orthorhombic Ca2Ga2O5 (Ima2)
functional: HSE06
theoretical Eg^dir: 4.03 eV
D_calc: 4.57 g/cm^3
decomposition energy (negative if stable): 24 meV per atom

RbBa2Sb5 (Cmc21)
functional: HSE06
theoretical Eg^dir: 0.98 eV
theoretical E_gap with SO coupling: 0.62 eV

rhombohedral ordered PbSe0.25S0.75 (R-3m)
functional: HSE06
theoretical Eg^dir: 0.78 eV

orthorhombic Tl2Cu2GeSe4 (Fmm2)
functional: HSE06
theoretical Eg^dir: 0.81 eV
theoretical E_gap with SO coupling: 0.58 eV

SrSiO3 (P-1)
functional: r2SCAN+rVV10
theoretical Eg^dir: 5.12 eV

CdIn2S4 (I-4)
functional: HSE06
theoretical Eg^dir: 2.54 eV
theoretical E_gap with SO coupling: 2.51 eV
experiment: CdIn2S4 (Fd-3m): smallest direct gap = 2.5 eV (300 K, reflectivity); CdIn2S4 (thiospinel, Fd-3m): band gap = 2.3 eV (powder, UV-vis/NIR diffuse reflectance)

orthorhombic Na2BaSi4 (Ima2)
functional: HSE06
theoretical Eg^dir: 1.66 eV
theoretical E_gap with SO coupling: 1.52 eV

tetragonal Li4WO5 (I4)
functional: HSE06
theoretical Eg^dir: 4.85 eV
theoretical E_gap with SO coupling: 4.68 eV
experiment: Li4WO5 (P-1): band gap = 4.12 eV (powder, UV-Vis diffuse reflectance)

monoclinic Cd2AuGaTe2S2 (Cm)
functional: HSE06
theoretical Eg^dir: 0.32 eV
theoretical E_gap with SO coupling: 0.29 eV

Li2VSiO5 (P4/nmm)
functional: r2SCANh
theoretical Eg^dir: 3.22 eV
D_calc: 3.23 g/cm^3
decomposition energy (negative if stable): -8 meV per atom

orthorhombic Cs2ZnSe2 (Ibam)
functional: HSE06
theoretical Eg^dir: 3.19 eV
theoretical E_gap with SO coupling: 3.01 eV
D_calc: 4.45 g/cm^3
decomposition energy (negative if stable): -65 meV per atom

BaSn3O4 (P-62c)
functional: HSE06
theoretical Eg^dir: 2.56 eV
theoretical E_gap with SO coupling: 2.56 eV

orthorhombic LiCu2PSe4 (Pmn21)
functional: HSE06
theoretical Eg^dir: 1.97 eV

monoclinic ZnZrNb2O8 (C2/c)
functional: HSEsol
theoretical Eg^dir: 5.03 eV
theoretical E_gap with SO coupling: 4.96 eV
D_calc: 5.98 g/cm^3
decomposition energy (negative if stable): 5 meV per atom

orthorhombic Mg2ZnO3 (Cmc21)
functional: HSE06
theoretical Eg^dir: 4.29 eV
D_calc: 3.78 g/cm^3

orthorhombic Ni2NbBO6 (Pnma)
functional: HSE06
theoretical Eg^dir: 4.51 eV
D_calc: 5.41 g/cm^3
decomposition energy (negative if stable): -17 meV per atom